Calculated properties

matlockite PbClF / DD-r2SCANH with spin-orbit coupling / calculated band-gap energy: 5.06 eV [experiment: band gap 5.2 eV (single crystal, reflection spectroscopy)]
ordered Ta0.4Nb0.6Te2 (P-3m1, trigonal) / r2SCAN+D4 / formation energy per atom: -0.48 eV atom⁻¹
Ti8O11 (P1) / r2SCAN+U / max. atomic moment: 0.85 μ_B / magnetic polarization J: 0.00 T
Lu2AuS2F3 (R-3m, rhombohedral) / HSE / formation energy per atom: -2.75 eV atom⁻¹